First-principles data

DFT (PBEsol) run on VPtTe4 (space group P2/m), +2.4% equibiaxial strain in (001) finished: volume per atom = 25.4 Å^3/atom
DFT (PBE) run on TiTaCoAl5 (space group P4/mmm) finished: volume per atom = 15.2 Å^3/atom
DFT (PBEsol) run on carbon dioxide (space group P4_32_12) finished: volume per atom = 7.6 Å^3/atom; vs experiment: CO2 (Pa-3): volume = 14.82 Å³/atom (150 K, diffraction)
SevenNet-0 (machine-learned potential) run on RuNi3Ge4 (space group Pm) (remark: doubtful: it relaxed to a cell whose proportions differ from the given one's by over 8%) finished: volume per atom = 14.1 Å^3/atom